Computed values

Within PBE0@PBE, chalcopyrite SnBeAs2 (ε_[110] = +1%, uniaxial) is found to have a calculated energy gap of 1.76 eV.

AlBNSb (No. 8) was studied in rev-vdW-DF2, where its volume per atom equals 15.8 A^3/atom.

Within DFT (r2SCAN), hcp Pd (P63/mmc) is found to have a volume per atom of 15.1 A^3/atom. In the lab, Pd (Fm-3m) shows a volume of 14.75 Å³/atom (diffraction).

AgZr (No. 221) was studied in DFT (PBEsol), where its near-Fermi-level density of states (DOS, window half-width ≈ 0.2 eV) equals 1.499 states/eV per atom, its average v_F equals 2.910 10⁵ m/s and its energy relative to the P4/nmm phase equals 149.4 meV/atom.

ZnS2O5 (No. 60) was studied in DFT (PBEsol), where its mass density equals 3.488 g/cm3, its mean NN distance equals 1.611 Å, its lattice parameter along the a axis equals 6.426 Å, its length of lattice vector b equals 10.10 Å, its c lattice constant equals 6.146 Å and its average S-site bond length (3 nearest neighbors) equals 1.584 Å.

Within rSCAN, Ti2CaSrO6 (No. 225) is found to have an electron effective mass m* of 0.59 m_e.

Within B3LYP+D3(BJ)-ATM, InCu2ScO4 (No. 12) is found to have a calculated minimum vertical band gap of 3.136 eV.

beta-Li3PO4 (+1.5% (100) biaxial strain) was studied in DFT (PBE), where its calculated minimum vertical band gap equals 5.854 eV. As measured, unstrained Li3PO4 (Pnma) has an optical gap of 8.16 eV (single crystal, 293 K, optical absorption edge at K = 100 cm-1).

Co5Fe3B4 (No. 38) (ε_[010] = +1%, uniaxial) was studied in DFT (PBE), where its d_max from Fe to its first coordination shell equals 2.719 Å and its average lateral strain equals -0.340 %.

Within DFT (PBE), ZnCuO2 (No. 115) is found to have a wavenumber of the lowest-lying optical phonon at the Brillouin zone centre (negative if imaginary) of 106.1 cm-1.

α-GeTe was studied in DFT (PBE), where its wavenumber of the lowest-lying optical phonon at the Brillouin zone centre (negative if imaginary) equals 91.11 cm-1.

Within DFT (LDA), Ni3PtGeSi3 (No. 6) (remark: doubtful: it includes the strain energy of another functional's geometry) is found to have a formation enthalpy of -0.56 eV per atom.

Within PET-OMAD-S (machine-learned potential), Re2AuNaO8 (No. 82) (3 GPa) is found to have a volume per atom of 12.9 A^3/atom.

Within DFT (PBEsol), YGa3 (P63/mmc) is found to have a mass density of 6.606 g/cm3, a lattice parameter along the a axis of 6.197 Å, a c lattice constant of 4.506 Å and an average Y-site bond length (12 nearest neighbors) of 3.054 Å.

Within PET-MAD-S 1.6 (machine-learned potential), ZnMgO2 (No. 166) is found to have a volume per atom of 9.5 A^3/atom.

CrTaN2 (No. 123) was studied in DFT (PBEsol), where its near-Fermi-level density of states (DOS, window half-width ≈ 0.2 eV) equals 0.437 states/eV per atom, its degree of spin polarisation around E_F equals 6.95 % and its maximum local spin moment equals 2.127 μB.

Cu2InAlO5 (P63/mmc) was studied in DFT (r2SCAN), where its mass density equals 5.735 g/cm3, its mean NN distance equals 1.923 Å, its lattice parameter along the a axis equals 3.313 Å, its c lattice constant equals 21.25 Å and its average Cu-site bond length (4 nearest neighbors) equals 1.963 Å.

Within GFN1-xTB (tight binding), AlGa7N8 (No. 8) (ε_[010] = -1.5%, uniaxial) is found to have a strain energy of 1.325 meV/atom and a uniaxial stress (tension positive) of -2.195 GPa.

Within DFT (PBE), Cd4SeTe3 (No. 8) (+2.4% (100) biaxial strain) is found to have a volume per atom of 35.3 A^3/atom.

Within rev-vdW-DF2, MgGeO2 (No. 99) (3 GPa) is found to have a volumetric strain of -9.367 %.

Within MACE-MPA-0+D3(BJ) (machine-learned potential), In4P2AsSb (No. 111) is found to have a volume per atom of 28.6 A^3/atom.

beta′-ZnAg (ε_[111] = +1%, uniaxial) was studied in PET-OMAD-S (machine-learned potential), where its volume per atom equals 15.2 A^3/atom. Measurements on unstrained ZnAg (Pm-3m) find a volume of 15.72 Å³/atom (diffraction).

TaMo2N3 (P-6m2) was studied in PET-OMat-S (machine-learned potential) (remark: without LO-TO splitting), where its top zone-centre optical mode equals 581 cm-1.

Within PET-OMAD-S (machine-learned potential), Bi6YNa (No. 123) (-2% (001) biaxial strain) is found to have a volume per atom of 28.8 A^3/atom.